[TASK] Sr2CrN3 [P-1], (001)-oriented surface, 12.1 Å thick film: ionization potential = 2.73 eV
[GGA-PBEsol] Ga3NPAs [Imm2], (010)-oriented surface, 7.4 Å thick film: electron work function = 4.66 eV
[rVV10] ScAgP2Se6 [P-31c], sheet, 1 layer: calculated smallest direct gap = 1.664 eV
[HSE] Y4RhAl [F-43m]: compression modulus = 66 GPa
[BLYP] YLuSi2 [Pm]: density of electronic states g(E) within roughly 0.4 eV on either side of the Fermi level = 0.531 states/eV per atom
[HSE] Zr3NbN3 [Cmcm], (001)-oriented surface, 6.9 Å thick film: electron work function = 2.90 eV
[r²SCAN] ScZr4In5 [P4/mmm]: density of electronic states g(E) within roughly 0.4 eV on either side of the Fermi level = 0.635 states/eV per atom
[LAK] Mg7CuO8 [P4/mmm] (remark: doubtful: a missing or small moment may come from starting with too little spin, or none): density of electronic states g(E) within roughly 0.4 eV on either side of the Fermi level = 0.140 states/eV per atom
[HSE] TiMnIrGe [F-43m], (110)-oriented surface, 10.5 Å thick film: maximum local spin moment = 4.146 μ_B
[MACE-MPA-0 (machine-learned potential)] CrNi5Zn4 [P4/mmm], (110)-oriented surface, 7.3 Å thick film: specific surface energy = 1.67 J m⁻²
[r²SCAN] TaNb2C3 [C2/m], point defect O_C (site 1 of 2), substitution level 1/18: density of electronic states g(E) within roughly 0.4 eV on either side of the Fermi level = 0.327 states/eV per atom
[DFT-LDA] Cu3Sn [Pm-3m], (111)-oriented surface, 4.4 Å thick film: electron work function = 4.74 eV
[HSE] Cs2SnZn2Te4 [P-1], neutral point defect V_Cs, 27-atom supercell, elemental reference states (remark: doubtful: it includes the strain energy of another functional's geometry): E_form = 2.27 eV
[DFT-LDA] hafnium germanate [P-421m], (100)-oriented surface, 9.2 Å thick film: ionization potential = 7.51 eV
[r²SCAN] YSc2InC [P4/mmm]: cell volume per atom = 20.5 A^3/atom
[r²SCAN] Co3Ag2Al [C2/m], (100)-oriented surface, 4.1 Å thick film (remark: doubtful: it includes the strain energy of another functional's geometry): specific surface energy = 1.59 J m⁻²
[HSE] AgCuAl2Te4 [I-42m], (100)-oriented surface, 6.1 Å thick film: specific surface energy = 0.70 J m⁻²
[GGA-PBEsol] La2MnNiO6 [P21/c]: net magnetization = 0.50 μB per atom [measured: saturation moment per atom = 0.42 μB (polycrystal, magnetization at 5 K)]
[DFT-LDA] Sc6In2N [Fm-3m], (111)-oriented surface, 5.1 Å thick film: density of electronic states g(E) within roughly 0.2 eV on either side of the Fermi level = 1.484 states/eV per atom
[GGA-PBEsol] ordered Hg0.5Zn0.5Se, (100)-oriented film, ~11 Å thick ({10-10} of the parent hexagonal lattice), outermost Se replaced by Te: electron affinity χ = 4.38 eV
[r²SCAN] Ir2MnTe6 [C2/m]: cell volume per atom = 25.2 A^3/atom
[r2SCAN+rVV10] Sn4PtS3Se7 [Cm], sheet, 2 layers (remark: doubtful): electron affinity χ = 5.22 eV
[GGA-PBEsol] Zr8NO2, (10-10)-oriented film, with a thickness of about 12 Å, orientation given in the ordered crystal's own axes: lattice constant a = 5.029 Å, b-axis length = 6.748 Å, mean nearest-neighbour distance = 2.103 Å, vertical height h between the lowest and highest atoms = 9.886 Å
[GGA-PBEsol] PdAu2In3Sn [P-1]: E_f = -0.27 eV per atom